Computed values

HSE06 predicts that a neutral O interstitial in NaAlPH [P63mc] (72-atom cell) has a theoretical max. energy gap near EF of 3.255 eV and a theoretical HOMO-LUMO energy gap ΔEHL of 3.255 eV.
HSE06+D3(BJ) predicts that a N(O) center in HHgOF [P2₁2₁2₁, orthorhombic] (1 in every 8 substituted) (remark: doubtful) has a theoretical max. energy gap near EF of 1.445 eV.
HSE06 gives an In(Zr) center in lead zirconium titanium oxide Pb₃Zr₂TiO₉ [Cm, monoclinic] (1 in every 6 substituted) a theoretical max. energy gap near EF of 3.482 eV and a theoretical HOMO-LUMO energy gap ΔEHL of 0.000 eV.
optB88-vdW gives a Br(O) center in Ge₂N₂O [Cmc2₁, orthorhombic] (25% Br-doped) a theoretical max. energy gap near EF of 1.996 eV and a theoretical HOMO-LUMO energy gap ΔEHL of 0.000 eV.
mBEEF gives an As(Bi) center in PbBiO₂Cl [P2₁/m, monoclinic] (1 in every 8 substituted) a theoretical max. energy gap near EF of 2.435 eV and a theoretical HOMO-LUMO energy gap ΔEHL of 2.435 eV. As measured, undoped PbBiO2Cl (alloy, I4/mmm) has a band gap of 2.55 eV (optical absorption edge).
HSE06 predicts that a S(As) center in CuAsTe₃ [P2₁, monoclinic] (1 in every 8 substituted) (remark: doubtful) has a theoretical max. energy gap near EF of 0.582 eV and a theoretical HOMO-LUMO energy gap ΔEHL of 0.000 eV.
LDA predicts that a Te(Se) center (site 1 of 2) in a sheet of Sb₂Se₃ (1 in every 18 substituted) has a theoretical max. energy gap near EF of 0.957 eV and a theoretical HOMO-LUMO energy gap ΔEHL of 0.957 eV.
HSE06 gives an As(In) center in CuAu-type CuInS₂ (1 in every 8 substituted) a theoretical max. energy gap near EF of 1.396 eV and a theoretical HOMO-LUMO energy gap ΔEHL of 1.396 eV. As measured, undoped CuInS2 (I-42d) has a band gap of 1.5 eV (optical absorption and thermoreflectance).
r2SCAN+D3(BJ)-ATM gives a Ge(In) center (next to 4 As) in In₂Ga₅P₂As₅ [P1, triclinic] (1 in every 4 substituted) a theoretical max. energy gap near EF of 0.737 eV and a theoretical HOMO-LUMO energy gap ΔEHL of 0.000 eV.
HSE06 gives a neutral Te vacancy in vacancy-ordered double perovskite Rb2TeI6 [P4/mnc] (36-atom cell) (remark: doubtful: the cell, or its vacuum, may be too small for this result) a theoretical max. energy gap near EF of 1.201 eV and a theoretical HOMO-LUMO energy gap ΔEHL of 1.201 eV. In the lab, undoped Rb2TeI6 (P4/mnc) shows an optical gap of 1.43 eV (optical).
mBEEF predicts that a Zn(Al) center in ordered Ga₀.₇₅Al₀.₂₅P₀.₅As₀.₅ [P4̄m2, tetragonal] (1 in every 4 substituted) has a theoretical max. energy gap near EF of 1.641 eV and a theoretical HOMO-LUMO energy gap ΔEHL of 0.000 eV.
HSE06 gives Cu substituting for Pb (site 2 of 2) in Pb3O4 [Pbam] (1 in 12) a theoretical max. energy gap near EF of 2.242 eV, a theoretical HOMO-LUMO energy gap ΔEHL of 2.242 eV, a cell spin magnetic moment of 1 μB and a highest spin moment of any atom of 0.718 μB. In the lab, Pb3O4 (P42/mbc) shows a band gap of 2.1 eV (n-type).